DFT results

| crystal | space group | system | method | remark | result | experiment |
|---|---|---|---|---|---|---|
| CH3Cl | P2_1/c | - | DFT-LDA | without LO-TO splitting | highest zone-center phonon frequency 3057 cm-1 | - |
| SrEuHg4Sn4 | P4mm | - | r2SCAN meta-GGA | - | spin polarisation near the Fermi level 10.19 %; largest spin moment on one atom 6.600 μB | - |
| Hf4CrCN4 | I4mm | - | r2SCAN meta-GGA | - | density of states within about 0.2 eV of the Fermi level 0.250 states/eV per atom; spin polarisation near the Fermi level 10.16 %; largest spin moment on one atom 3.102 μB | - |
| C26H18N4Ni | Cmc2_1 | - | r2SCAN+rVV10 | - | volume 9 Å³/atom | volume = 9.38 Å³/atom (150 K, diffraction) |
| Ba8InN4 | R-3m | - | r2SCAN meta-GGA | doubtful: the average over energy may be far from the value at the Fermi level itself, and can even change the other way | density of states within about 0.4 eV of the Fermi level 0.495 states/eV per atom | - |
| NbIr2Rh | Cmcm | - | MACE-MPA-0 (machine-learned potential) | - | volume 15 Å³/atom | - |
| Xe | Fm-3m | - | mTASK | - | calculated band gap 11.2 eV | Xe (solid, Fm-3m): band gap = 9.28 eV (exciton absorption spectrum) |
| HfZrCo4 | P-3m1 | - | HISS | doubtful: the cell isn't fully relaxed | net magnetic moment 0.7 μB/atom | - |
| Mn3CuAl4 | Pmmm | - | PET-OMat-S (machine-learned potential) | - | volume 13 Å³/atom | - |
| TiRu3 | Pm-3m | - | MS-PBEl | - | calculated band gap 0.0 eV | - |
| WMo2Se6 | P-6m2 | (0001) plane strained biaxially by -3% | r2SCAN+D3(BJ) | - | volume 20 Å³/atom | - |
| CoNiB | Aem2 | - | DFT (PBEsol) | - | longest distance from B to its first shell of neighbours 2.123 Å | - |
| Hf2FePtSb2 | I-42d | - | r2SCAN meta-GGA | - | calculated band gap 1.3 eV | - |
| Mg2V2O7 | P-1 | +1% uniaxial strain along [010], other dimensions held | HISS | - | calculated band gap 5.4 eV | - |
| TiCo2Sn | P4/mmm | (001) plane strained biaxially by +0.5% | r2SCAN meta-GGA | - | lattice constant a 3.113 Å; lattice constant c 5.920 Å; density 8.233 g/cm³; mean distance to the nearest neighbour 2.622 Å; shortest distance from Ti to its first shell of neighbours 2.591 Å; longest distance from Ti to its first shell of neighbours 2.591 Å | unstrained TiCo2Sn (AlCu2Mn type, Fm-3m): density = 8.49 g/cm³ (X-ray density) |
| In3S4 | Cmmm | -1% axial strain in the [010] direction | BEEF-vdW | doubtful | energy relative to the unstrained cell 0.584 meV/atom | - |
| Tl2MnSiTe4 | I-42m | - | r2SCAN meta-GGA | - | elastic Debye temperature 140.5 K | - |
| Mo6MnFeAl4C4 | Cm | +2.4% uniaxial strain along [010], other dimensions held | HSE06 hybrid DFT | - | net magnetic moment 0.2 μB/atom | - |
| Au3Zn8 | C2/m | - | r2SCAN meta-GGA | - | volume 15 Å³/atom | - |
| Al2Ga3As5 | Imm2 | - | HSE06 hybrid DFT | - | calculated smallest direct gap 1.891 eV | Al0.40Ga0.60As (alloy, F-43m): band gap = 1.92 eV (film, 296 K, band-edge photoluminescence peak energy, composition by AES) |
| Cs2NaRhF6 | Fm-3m | - | optB88-vdW | - | mean electron effective mass 1.96 m_e | - |
| Au2Ag2Ga | P4/mbm | ε = -3% along [110], all other strain components zero | optB88-vdW | - | density of states within about 0.2 eV of the Fermi level 0.307 states/eV per atom | - |
| LaPd4Zn | F-43m | - | RPA@r2SCAN | - | energy relative to the Cmmm structure 97.21 meV/atom | - |
| CoPt12Ni3 | P4/mmm | - | MACE-MPA-0 (machine-learned potential) | without LO-TO splitting | highest zone-center phonon frequency 191 cm-1 | - |
| K2SrNb2O7 | I4/mmm | - | DFT (PBEsol) | - | mean electronic relative permittivity 4.586; long-wavelength refractive index (mean over directions) 2.141; lowest optical phonon at the zone centre (negative if imaginary) -33.58 cm⁻¹ | - |
| VPd5 | Cmmm | (100) plane strained biaxially by -2.4% | MEAM (force field) | - | volume 14 Å³/atom | - |
| post-perovskite Al2O3 | - | external pressure of 4.5 GPa | GLLB-SC | - | hole mass (harmonic mean over directions) 1.322 m_e | - |
| Lu2S3 | Pnma | +2% axial strain in the [001] direction | r2SCAN meta-GGA | - | calculated smallest direct gap 1.062 eV | - |
| Ni9AuSn2 | P-3m1 | - | r2SCAN meta-GGA | doubtful: it includes the strain energy of another functional's geometry | formation energy 0.0 eV/atom | - |
| MgZrS2 | P6_3/mmc | fixed MgZrSe2 cell | DFT (PBEsol) | - | shear modulus (Hill average) 42.74 GPa; Young's modulus (Hill average) 102.1 GPa; elastic constant C11 111.6 GPa; elastic constant C12 19.79 GPa; elastic constant C13 26.09 GPa | - |
| ordered Ta0.5Nb0.5Ir3 | P-6m2 | - | DFT (PBEsol) | - | formation energy -0.6 eV/atom | - |
| TiFe4Zn | F-43m | - | DFT (PBEsol) | doubtful | formation energy -0.2 eV/atom | - |